DFT results

Calculations on Ca4N2BrF [#6] with r²SCAN yield a bulk modulus of 39 GPa.

Calculations on Sr4PbO6 [#167] with r²SCAN yield a bulk modulus of 89 GPa.

With r²SCAN, we obtain for Cs3SiF7 [P4/mbm] a bulk modulus of 28 GPa.

With r²SCAN, we obtain for Fe5GaAl4 [#123] a bulk modulus of 141 GPa.

Calculations on LiAgGa2Se4 [I-4] with r2SCAN+rVV10 yield a bulk modulus of 50 GPa.

With r²SCAN, we obtain for L12 Cu3Au a bulk modulus of 161 GPa. When Cu3Au (Pm-3m) is measured, the bulk modulus is 152 GPa.

With r²SCAN, we obtain for Mn5C2 [#15] a bulk modulus of 139 GPa.

Calculations on spinel MgRh2O4 with r²SCAN yield a bulk modulus of 188 GPa.

Calculations on Na2CeO3 (sodium cerate) [#15] with r²SCAN yield a bulk modulus of 69 GPa.

With r2SCAN+U, we obtain for LiMn2(PO4)2·2H2O [#1] a bulk modulus of 65 GPa.

Calculations on CoPt3 [Pm-3m] with r²SCAN yield a bulk modulus of 244 GPa.

With r²SCAN, we obtain for Ti3MoN4 [#221] a bulk modulus of 312 GPa.

With r²SCAN, we obtain for Hf7N8 [#2] a bulk modulus of 250 GPa.

With r²SCAN, we obtain for Cd2SnSiP4 [I-4] a bulk modulus of 73 GPa.

Calculations on SrIrO4 [C2/c] with r²SCAN yield a bulk modulus of 74 GPa.

Calculations on RbK2Au3Sb2 [#166] with r2SCAN+rVV10 yield a bulk modulus of 25 GPa.

Calculations on TiCrC2 [P63/mmc] with GGA-PBEsol yield a bulk modulus of 315 GPa.

Calculations on Fe3Al3Sn2 [#2] with r²SCAN yield a bulk modulus of 94 GPa.

Calculations on LiBi2Cl7 [P-1] with r2SCAN+rVV10 yield a bulk modulus of 16 GPa.

With r²SCAN, we obtain for La2Pt [#123] a bulk modulus of 56 GPa.

Calculations on Sc2TeSe2 [#71] with r2SCAN+rVV10 yield a bulk modulus of 49 GPa.

With r²SCAN, we obtain for La4Al3O10 [#139] a bulk modulus of 195 GPa.

Calculations on CaLaO2(O2) [Cm] with r2SCAN+rVV10 yield a bulk modulus of 73 GPa.

Calculations on WO(PO4) [#4] with r2SCAN+U+rVV10 yield a bulk modulus of 61 GPa.